Simulation summary

VTiBa2O6 (P4/mmm) by PBE+U -> DOS within ~0.2 eV of E_F 0.150 states/eV per atom, spin polarization near the Fermi level 100 %, maximum site-projected spin moment 1.145 Bohr magnetons
Ge2SiC (Pmm2), at 12 GPa by rSCAN -> DOS within ~0.2 eV of E_F 0.120 states/eV per atom
HfSiO4 (I-4m2), (001) biaxial strain, ε = +0.75% by GLLB-SC -> calculated band gap 6.99 eV [lab value: unstrained HfSiO4 (amorphous): band gap = 6.0 eV]
ordered Sc0.5Al0.5N (C2/m), -3% axial strain in the [001] direction by PBEsol -> static k value 37.2
SnPb4Se5 (I4/mmm) by HSE06 -> calculated band gap 0.37 eV
HgZnS2 (R3m) by Stillinger-Weber (force field) -> elastic stiffness c44 23.26 GPa, Poisson's ratio from the Hill-averaged bulk and shear moduli 0.353, polycrystalline P-wave velocity 4.502 km/s, transverse sound velocity v_t of the polycrystalline aggregate 2.145 km/s, θ_D from elastic constants 255.1 K
rock-salt BN by LDA (VWN) -> calculated minimum vertical band gap 5.699 eV [lab value: BN (hexagonal (layered), P63/mmc): smallest direct gap = 6.42 eV (film, 300 K, photocurrent excitation spectroscopy)]
VHfSe4 (Cmmm) by HSEsol -> maximum site-projected spin moment 1.766 Bohr magnetons
PtCu3 (Pm-3m) by PBEsol -> theoretical density 12.96 g/cm³, mean distance to the closest neighbouring atom 2.595 Å, unit-cell parameter a 3.670 Å, mean distance d_avg of the 12 nearest atoms from the Cu site 2.595 Å [lab value: a = 3.682 Å (ordered Cu3Au type)]
monoclinic HfO2, (100) in-plane biaxial strain of -1.5%, no out-of-plane cell relaxation by PBEsol (remark: doubtful) -> m_h* (harmonic average over directions) 2.748 m_0
Al6ZnSiN8 (Pm), (010) biaxial strain, ε = +0.75% by PBE -> strain energy 1.432 meV atom⁻¹, average in-plane stress (tensile positive) 2.876 GPa
BiCuCs2F6 (Fm-3m) by LDA -> m_h* (harmonic average over directions) 0.995 m_0
Pb3S2Se (I4/mmm) by HSE06@PBE -> calculated minimum vertical band gap 0.749 eV
HgSnSeTe (Pmm2), +3% axial strain in the [010] direction by r2SCAN -> calculated band gap 0.00 eV
ordered In0.25Ga0.25Al0.5P (P3m1), (0001) biaxial strain, ε = -1.5% by PET-OMat-S (machine-learned potential) -> volume per atom 21.7 Å^3/atom
NbNaS2 (P6_3/mmc) by PBE0@PBE -> calculated band gap 1.63 eV